Simulation summary

[PET-OMat-S (machine-learned potential)] Pt8Ta (I4/mmm), -1.6% [100] uniaxial strain: volume = 16 Å³/atom
[GGA-PBEsol] FeCo2Ga (Fm-3m), +0.75% uniaxial strain along [111]: volume = 11 Å³/atom [experiment: unstrained FeCo2Ga (Fm-3m): volume = 11.80 Å³/atom (diffraction)]